First-principles data

Task: estimate the HSE06@PBE result for the (100) surface plane of monoclinic GaAlO3 (d_slab = 11.9 Å).
Answer: ionization energy 8.51 eV

Q: What does DFT-PBE give for copper on the zinc site in ordered Mg0.25Zn0.75O [P-43m] (8.33% Cu doping)?
A: The calculated widest gap near the Fermi level is 0.433 eV and the calculated gap between filled and empty levels is 0.117 eV.
When Mg0.25Zn0.75O (alloy, P63mc) is measured, the band gap is 3.83 eV (film, optical absorption).

Task: estimate the rigid-ion Morse (force field) result for the (001) surface plane of anatase-type ZrO2 [I41/amd] (d_slab = 13.3 Å).
Answer: surface energy 1.69 J/m²
In the lab, ZrO2 (monoclinic, P21/c) shows a mean surface energy of 1.9 J/m² (surface enthalpy, derived from calorimetric data).

Q: What does PET-OMAD-S+D3(BJ) (machine-learned potential) give for Cd2Hg4S3Te3 [P3m1]?
A: The formation energy is -0.23 eV per atom.

Task: estimate the DFT-PBEsol result for ordered In0.6Al0.4P [I-4m2].
Answer: bulk modulus 75 GPa

Q: What does DFT (LDA) give for a 2D form of PdNb2O3S3 [Cm] (1 layer thick)?
A: The calculated band gap is 0.00 eV.

Task: estimate the AM05 result for the (10-10) surface of wurtzite BeO [P63mc] (4.7 Å film) (remark: doubtful: it includes the strain energy of another functional's geometry).
Answer: surface energy 1.91 J/m²

Task: estimate the DFT-PBEsol result for IrCo2Pt [I-4m2].
Answer: lattice constant a 3.674 Å, lattice constant c 7.448 Å, density 16.69 g/cm³, mean distance to the nearest neighbour 2.598 Å and shortest distance between two atoms 2.598 Å

Q: What does DFT (LDA) give for a (110) film of InAs (about 9 Å thick)?
A: The electron affinity is 4.34 eV.

Q: What does DFT-PBE give for PbGeCSi [R3m]?
A: The density of states within about 0.2 eV of the Fermi level is 0.091 states/eV per atom.

Q: What does DFT-HSE06 give for selenium on the sulfur site in pyrite-type RuS2 (1 in every 16 substituted)?
A: The calculated widest gap near the Fermi level is 1.736 eV and the calculated gap between filled and empty levels is 1.736 eV.
In the lab, undoped RuS2 (Pa-3) shows a band gap of 1.22 eV (single crystal, optical absorption).

Task: estimate the PBE+rVV10L result for bromine on the selenium site (next to 3 Ge) in ordered Sn0.5Ge0.5Se [Pmn21] (1 in every 16 substituted) (remark: doubtful: it includes the strain energy of another functional's geometry).
Answer: substitution energy 0.19 eV

Task: estimate the DFT-PBEsol result for the (110) surface plane of VCoSi [F-43m] (d_slab = 7.7 Å) (remark: doubtful: it includes the strain energy of another functional's geometry).
Answer: surface energy 2.94 J/m²

Q: What does DFT-PBEsol give for the (100) surface plane of ordered Ga0.2Al0.8Sb [Imm2] (d_slab = 8.7 Å)?
A: The surface energy is 0.61 J/m².

Q: What does DFT (LDA) give for ZrCl4 [P2/c]?
A: The formation energy is -2.17 eV per atom.
As measured, it has a formation enthalpy of -970 kJ/mol (293 K).

Q: What does DFT-PBE give for a neutral zinc-site vacancy in PtZn2 [Fm-3m] (24 atoms per supercell)?
A: The density of states within about 0.4 eV of the Fermi level is 0.296 states/eV per atom.